Calculated properties

CaKO4RbSn (space group P2/m), -1.5% equibiaxial strain in (001) / r2SCAN meta-GGA (remark: without LO-TO splitting) / highest Γ-point phonon frequency 543 1/cm
Mg2ScSn intermetallic (space group P4/mmm), +2.4% equibiaxial strain in (001) / CHGNet 0.3.0 (machine-learned potential) (remark: without LO-TO splitting) / highest Γ-point phonon frequency 146 1/cm
Cs2S3TeY2 (space group P3m1), -4.5% equibiaxial strain in (0001) / r2SCAN meta-GGA (remark: without LO-TO splitting) / highest Γ-point phonon frequency 315 1/cm
scandium aluminum nitride (ScAl2N3) (space group Imm2) / PET-OMAD-S (machine-learned potential) (remark: without LO-TO splitting) / highest Γ-point phonon frequency 674 1/cm
radium strontium sulfide (Ra2SrS3) (space group Immm) / r2SCAN meta-GGA (remark: without LO-TO splitting) / highest Γ-point phonon frequency 212 1/cm
MoAs2 (space group C2/m), -1.6% biaxial strain in the (001) plane / DFT (PBEsol) (remark: without LO-TO splitting) / highest Γ-point phonon frequency 324 1/cm
BiCaClO2 (space group P2_1/m) / DFT (PBEsol) (remark: without LO-TO splitting) / highest Γ-point phonon frequency 575 1/cm
β-Ga2O3, +3% equibiaxial strain in (010) / DFT (PBEsol) (remark: without LO-TO splitting) / highest Γ-point phonon frequency 682 1/cm; vs lab value: unstrained Ga2O3 (monoclinic beta, C2/m): highest zone-centre phonon = 766.7 cm⁻¹ (single crystal, 300 K, Raman scattering)
As2BGa (space group P-4m2), at 3 GPa / r2SCAN meta-GGA (remark: without LO-TO splitting) / highest Γ-point phonon frequency 631 1/cm
B2GaInN4 (space group Amm2) / r2SCAN meta-GGA (remark: without LO-TO splitting) / highest Γ-point phonon frequency 944 1/cm
MnAu5 intermetallic (space group P-62m), +2.25% shear, axes [0001] and [1-100] / r2SCAN meta-GGA (remark: without LO-TO splitting) / highest Γ-point phonon frequency 161 1/cm
AgHSe (space group Aem2), +2% biaxial strain in the (100) plane / rVV10 (remark: without LO-TO splitting) / highest Γ-point phonon frequency 2214 1/cm
TiRhPdAg intermetallic (space group Pmmm) / optPBE-vdW (remark: without LO-TO splitting) / highest Γ-point phonon frequency 223 1/cm
beryllium copper scandium telluride (Be2CuScTe4) (space group I-42m) / PET-OMat-S (machine-learned potential) (remark: without LO-TO splitting) / highest Γ-point phonon frequency 442 1/cm
CORu2 (space group R3m) / DFT (PBEsol) (remark: without LO-TO splitting) / highest Γ-point phonon frequency 567 1/cm
Cu2S3Si (space group Cmc2_1), (010) in-plane biaxial strain of +2.25%, no out-of-plane cell relaxation / DFT (PBEsol) (remark: without LO-TO splitting) / highest Γ-point phonon frequency 516 1/cm